DFT results

Fe5Co4Ni in Cmmm by LDA (remark: doubtful: it includes the strain energy of another functional's geometry) → formation energy from the elements 0.04 eV per atom
GaAl2PAs2 in Cm by r²SCAN+D3(BJ)-ATM → formation energy from the elements -0.59 eV per atom
Pt₂Se₆Sn in No. 148 by PBE+D3(BJ) → formation energy from the elements -0.39 eV per atom
HfSeTe in No. 156 by PBE+D3(BJ) → formation energy from the elements -1.07 eV per atom
PdTaNbSe6 in Cm by PBE+D3(BJ) → formation energy from the elements -0.68 eV per atom
CdO₂Zn in No. 26 by SevenNet-l3i5 (machine-learned potential) → formation energy from the elements -1.21 eV per atom
2H-tantalum(IV) sulfide by PBE+D3(BJ) → formation energy from the elements -1.19 eV per atom [lab value: formation enthalpy -354 kJ/mol (powder, Kubaschewski's thermochemical tables)]
ScIn2Ga3Al6P12 in P1 by LDA → formation energy from the elements -0.48 eV per atom
WIr3O8 in P2/m by GGA-PBEsol (remark: doubtful: it includes the strain energy of another functional's geometry) → formation energy from the elements -1.13 eV per atom
LaNb₂O₈Y in No. 3 by SevenNet-l3i5 (machine-learned potential) → formation energy from the elements -3.08 eV per atom
GeN₄O₂Si₃ in No. 1 by GGA-PBEsol (remark: doubtful: it includes the strain energy of another functional's geometry) → formation energy from the elements -1.47 eV per atom
Co₅Fe₃Pt₂ in No. 123 by MACE-MPA-0 (machine-learned potential) → formation energy from the elements -0.05 eV per atom
HfMo₄Zr in No. 216 by optB88-vdW (remark: doubtful: it includes the strain energy of another functional's geometry) → formation energy from the elements -0.16 eV per atom
AlGa₂InO₆ in No. 8 by SevenNet-l3i5 (machine-learned potential) → formation energy from the elements -1.97 eV per atom
CoCuSi4 in R-3m by GGA-PBEsol → formation energy from the elements -0.24 eV per atom
TaPO5 in P4/nmm by GGA-PBE → formation energy from the elements -2.58 eV per atom
Mo₂S₄Se₂V in No. 8, two-dimensional structure, layer number N = 1 by PBE+D3(BJ) → formation energy from the elements -0.77 eV per atom
SnSi4C3Ge2 in P3m1 by PBE+D3(BJ) (remark: doubtful: it includes the strain energy of another functional's geometry) → formation energy from the elements 0.36 eV per atom
Rh₃Si₂ in No. 164 by GGA-PBEsol → formation energy from the elements -0.82 eV per atom
Bi₂O₈SbV in No. 2 by GGA-PBE (remark: doubtful) → formation energy from the elements -1.54 eV per atom
B₆CsH₆K in No. 216 by SCAN → formation energy from the elements -0.35 eV per atom
Al₂Ge₂La in No. 164 by r²SCAN (remark: doubtful: it includes the strain energy of another functional's geometry) → formation energy from the elements -0.54 eV per atom
KRbAu2 in Fm-3m by PET-MAD-S 1.6 (machine-learned potential) → formation energy from the elements -0.29 eV per atom
WTeMoO9 in P3m1 by GGA-PBE (remark: doubtful: it includes the strain energy of another functional's geometry) → formation energy from the elements -1.49 eV per atom